First-principles data

formula  symmetry  case  theory  remark  result  measured
Mn3CdGe2  P6/mmm  -  DFT (r2SCAN)  doubtful  ΔEf -0.01 eV atom⁻¹  -
titanium silicide Ti₂Si  I4/mcm, No. 140  in the unit cell of Ti₂Ge  DFT (PBEsol)  -  bulk modulus 124 GPa  -
potassium lithium scandium bromide K₂LiScBr₆  I4/m, No. 87  +1.5% isotropic strain within the (001) plane  hybrid DFT (HSE06)  -  mean atomic volume 30.6 Å³ per atom  -
barium copper zinc germanide BaCuZnGe₂  I4̄m2, No. 119  -  hybrid DFT (HSE06)  -  ΔEf -0.39 eV atom⁻¹  -
Hf₆GeSi  Pm3̄, No. 200  -  DFT (PBEsol)  without LO-TO splitting  ω_max(Γ) 219 cm-1  -
Ga₇AlTeSe₇  P3m1, No. 156  -  DFT (r2SCAN)  doubtful: it includes the strain energy of another functional's geometry  ΔEf -0.67 eV atom⁻¹  -
Pd-Cu-In compound Pd₂CuIn  P4/mmm, No. 123  -  WC  -  density of electronic states g(E) within roughly 0.2 eV on either side of the Fermi level 0.224 states/eV per atom; mean Fermi speed 6.343 10⁵ m/s  -
gallium chloride GaCl₂  Cm, No. 8  -  rev-vdW-DF2  doubtful: it relaxed to a cell whose proportions differ from the given one's by over 8%  mean atomic volume 28.1 Å³ per atom  GaCl2 (Pnna): volume = 27.92 Å³/atom (diffraction)
CoRh6Pd  P4/mmm  -  hybrid DFT (HSE06)  -  density of electronic states g(E) within roughly 0.4 eV on either side of the Fermi level 0.806 states/eV per atom; near-EF spin polarization -21.22 %; maximum site-projected spin moment 2.473 Bohr magnetons  -
La₄Y₄SnGe₃N₂  Amm2, No. 38  -  DFT (PBEsol)  -  mean atomic volume 24.7 Å³ per atom  -
InGa₃SbAs₃  P1, No. 1  -  DFT (r2SCAN)  -  density 5.432 g/cc; mean nearest-neighbour (NN) spacing 2.501 Å; length of lattice vector a 7.219 Å; b-axis length 8.334 Å; unit-cell edge length c 8.339 Å; mean bond length between the Ga site and its 4 nearest neighbours 2.527 Å  -
AuCu3-type YSn₃  -  -  DFT (LDA)  -  mean Fermi speed 7.282 10⁵ m/s  -
hafnium silicide Hf₂Si  I4/mcm, No. 140  -  SCAN  -  density of electronic states g(E) within roughly 0.2 eV on either side of the Fermi level 0.390 states/eV per atom  -
C₅H₃At₂N  Fmm2, No. 42  -  r2SCAN+rVV10  -  electron effective mass m* 0.80 m_e  -
C₂CuN₂Se₂  C2/m, No. 12  -  SOGGA11  -  density of electronic states g(E) within roughly 0.2 eV on either side of the Fermi level 0.436 states/eV per atom; maximum site-projected spin moment 0.000 Bohr magnetons  -
Co-Ni-Cu compound CoNiCu  P3m1, No. 156  under 12 GPa  PET-OMat-S (machine-learned potential)  -  mean atomic volume 10.5 Å³ per atom  -